Simulation summary

According to r2SCAN, Gd3As2Bi (P-3m1, No. 164) (remark: without LO-TO splitting) has a highest Γ-point phonon frequency of 184 cm-1. According to HSE06, Sr2Sc2O5 (P4/mmm) (remark: without LO-TO splitting) has a highest Γ-point phonon frequency of 779 cm-1. Measurements on unstrained Ba2CdTeO6 (Fm-3m) find a highest zone-centre phonon of 745 cm⁻¹ (powder, Raman). According to r2SCAN, Ba2CdTeO6 (R-3, No. 148) (under biaxial strain of +2.4% in the (0001) plane) (remark: without LO-TO splitting) has a highest Γ-point phonon frequency of 691 cm-1. According to PET-OMat-S (machine-learned potential), the manganese aluminum silicide MnAlSi (Pnma, No. 62) (remark: without LO-TO splitting) has a highest Γ-point phonon frequency of 503 cm-1.